Calculated properties

crystal & symmetry & case & experiment & theory & V/N [A^3/atom] \\
\hline
NiZnGa4 & C2/m & -0.75% biaxial strain in the (001) plane & - & GGA-PBEsol & 16 \\
Ba3Cd2As4 & C2/m & +0.5% biaxial strain in the (100) plane & unstrained Ba3Cd2As4 (C2/m): volume = 29.56 Å³/atom (296 K, diffraction) & CHGNet 0.3.0+D3(BJ) (machine-learned potential) & 29 \\
manganese(II) chromite & I4₁md & +3% biaxial strain parallel to (100) & unstrained MnCr2O4 (Fd-3m): volume = 10.72 Å³/atom (diffraction) & PET-OMat-S (machine-learned potential) & 12 \\
NbHfCN & P4/mmm & - & - & GGA-PBE & 12 \\
dinickel germanide & P6₃/mmc & at 20 gigapascals & - & PET-OMAD-S (machine-learned potential) & 10 \\
W3SnS8 & Imm2 & - & - & GFN1-xTB (tight binding) & 18 \\
α-elemental tin & Fd-3m & - & volume = 34.19 Å³/atom (diffraction) & r²SCAN & 35 \\
cadmium(II) sulfide & P6₃mc & - & CdS (F-43m): volume = 24.81 Å³/atom (diffraction) & r²SCAN & 25 \\
ReMo₂ & Fmmm & -1% biaxial strain parallel to (001) & - & GGA-PBEsol & 15 \\
MgZnO2 & P-4m2 & -1.2% biaxial strain in the (100) plane & - & LDA & 11 \\
Sc₂GaN₃ & P-3m1 & - & - & GGA-PBEsol & 11 \\
SnSb2Se2Te2 & R3m & - & - & LDA & 28 \\